First-principles data

According to r2SCAN, Hg(In) (next to 4 N) in In4N3P (Pmm2) (12.5% Hg-doped) has an a-axis lattice constant of 3.620 Å, a lattice parameter b of 7.514 Å, a c lattice constant of 5.303 Å, an average of the 4 shortest interatomic distances from the doping site of 2.340 Å and a relative change in mean atomic volume of 1.537 %.
According to PBE, Au (Fm-3m) has an a-axis lattice constant of 4.160 Å, a ρ of 18.18 g cm⁻³, an average distance from each atom to its closest neighbor of 2.941 Å and a mean interatomic distance between gold and its 12 nearest neighbouring atoms of 2.941 Å. As measured, it has a = 4.08 Å (fcc) and a density of 19.32 g/cm³ (cast).
At the PBE level, Al(Ni) in CoPtPdNi (Pmmm) (25% Al-doped) shows an a-axis lattice constant of 3.613 Å, a lattice parameter b of 3.849 Å, a c lattice constant of 3.893 Å, an average of the 12 shortest interatomic distances from the doping site of 2.695 Å and a relative change in mean atomic volume of 1.031 %.
At the PBE+D3(BJ) level, Ge substituting for Ga (next to 1 Ga and 3 Se) in In2Ga2SSe3 (P3m1) (1 in 8) shows an a-axis lattice constant of 3.874 Å, a c lattice constant of 16.27 Å, an average of the 4 shortest interatomic distances from the doping site of 2.555 Å and a relative change in mean atomic volume of 0.602 %.
At the PBE+D3(BJ) level, InGaSSe (P3m1) shows an a-axis lattice constant of 3.814 Å and a c lattice constant of 31.98 Å.
According to PBE, MgZn3S4 (Pmm2) (+3% biaxial strain in the (001) plane) has an a-axis lattice constant of 4.009 Å, a lattice parameter b of 8.027 Å and a c lattice constant of 5.300 Å.
At the r2SCAN level, P(As) in pyrite-type palladium diarsenide (on 1 of 16 sublattice sites) shows an a-axis lattice constant of 6.010 Å, an average of the 4 shortest interatomic distances from the doping site of 2.423 Å and a relative change in mean atomic volume of -0.879 %.
According to PBEsol, F(O) (site 2 of 4) in orthorhombic lanthanum tantalate (on 1 of 16 sublattice sites) has an a-axis lattice constant of 3.944 Å, a lattice parameter b of 14.80 Å, a c lattice constant of 5.572 Å, an average of the 2 shortest interatomic distances from the doping site of 2.151 Å and a relative change in mean atomic volume of 0.348 %.
According to PBE, Sr2CuO2Br2 (I4/mmm) has an a-axis lattice constant of 3.996 Å, a c lattice constant of 19.18 Å, a ρ of 4.670 g cm⁻³, an average distance from each atom to its closest neighbor of 2.510 Å and a minimum nearest-neighbour distance of 1.998 Å. In experiments on it, a = 3.991, c = 17.136 Å (diffraction).
According to PBE+D3(BJ), HfZrSe4 (C2/m) has an a-axis lattice constant of 13.72 Å, a lattice parameter b of 3.730 Å, a c lattice constant of 6.449 Å, a ρ of 6.674 g cm⁻³, an average distance from each atom to its closest neighbor of 2.669 Å and an angle β between the conventional lattice vectors a and c of 118.0 deg.
According to PBE, a sheet of SnS2 has an a-axis lattice constant of 3.699 Å and a vertical distance between the top and bottom atoms of 2.958 Å.
According to r2SCAN, Ge2BiSb3Te8 (Pm) has an a-axis lattice constant of 7.385 Å, a lattice parameter b of 4.296 Å, a c lattice constant of 14.24 Å, a ρ of 6.524 g cm⁻³, an average distance from each atom to its closest neighbor of 2.882 Å and an angle β between the conventional lattice vectors a and c of 101.3 deg.
According to PBEsol, Ga(Al) in MoSi2-type FeAl2 (I4/mmm) (on 1 of 18 sublattice sites) has an a-axis lattice constant of 2.975 Å, a c lattice constant of 8.454 Å, an average of the 14 shortest interatomic distances from the doping site of 2.713 Å and a relative change in mean atomic volume of 0.039 %.
At the r²SCAN+D3(BJ) level, Sn substituting for In (site 1 of 2) in γ-InSe (R3m) (1 in 14) shows an a-axis lattice constant of 4.036 Å, a c lattice constant of 25.29 Å, an average of the 4 shortest interatomic distances from the doping site of 2.767 Å and a relative change in mean atomic volume of 0.212 %.
According to PBEsol, TaN (P-62m) has an a-axis lattice constant of 5.177 Å, a c lattice constant of 2.893 Å, a ρ of 14.46 g cm⁻³, an average distance from each atom to its closest neighbor of 2.074 Å and a minimum nearest-neighbour distance of 2.036 Å. When it is measured, a = 5.191, c = 2.906 Å (ε, hexagonal) and the density is 14.1 g/cm³ (hexagonal, directly measured, not X-ray density).
At the rev-vdW-DF2 level, Sb substituting for Se in MoSeTe (P-3m1) (1 in 8) shows an a-axis lattice constant of 3.438 Å, a c lattice constant of 13.45 Å, an average of the 3 shortest interatomic distances from the doping site of 2.737 Å and a relative change in mean atomic volume of 0.364 %.
At the PBE level, N(O) (site 1 of 4) in Sr3Ti2SnO9 (P4/mmm) (on 1 of 18 sublattice sites) shows an a-axis lattice constant of 4.010 Å, a c lattice constant of 12.01 Å, an average of the 2 shortest interatomic distances from the doping site of 2.026 Å and a relative change in mean atomic volume of 0.711 %.
According to PBEsol, Hg5In2Te8 (I-4m2) has an a-axis lattice constant of 9.132 Å and a c lattice constant of 12.44 Å.
At the PBE level, Ga4AsSb3 (R3m) shows an a-axis lattice constant of 4.318 Å and a c lattice constant of 42.27 Å.
At the PBE+D3(BJ) level, ZrPtSe3Te (Cm) shows an a-axis lattice constant of 13.85 Å, a lattice parameter b of 3.709 Å, a c lattice constant of 6.239 Å, a ρ of 7.478 g cm⁻³, an average distance from each atom to its closest neighbor of 2.586 Å and an angle β between the conventional lattice vectors a and c of 115.6 deg.
According to PBE+D3(BJ), Nb(Zr) in ZrSnS4 (P-3m1) (25% Nb-doped) has an a-axis lattice constant of 3.616 Å, a c lattice constant of 23.00 Å, an average of the 6 shortest interatomic distances from the doping site of 2.522 Å and a relative change in mean atomic volume of -1.983 %.
According to PBE, Al3PAs2 (Imm2) has an a-axis lattice constant of 3.997 Å, a lattice parameter b of 11.99 Å and a c lattice constant of 5.653 Å.
According to PBEsol, AlVSe4 (I-4) has an a-axis lattice constant of 5.459 Å and a c lattice constant of 10.13 Å.
At the PBEsol level, In(Si) (next to 5 Ge, 1 Mo and 4 W) in MoW3Ge4Si4 (I4mm) (5% In-doped) shows an a-axis lattice constant of 4.611 Å, a c lattice constant of 16.09 Å, an average of the 10 shortest interatomic distances from the doping site of 2.741 Å and a relative change in mean atomic volume of 1.005 %.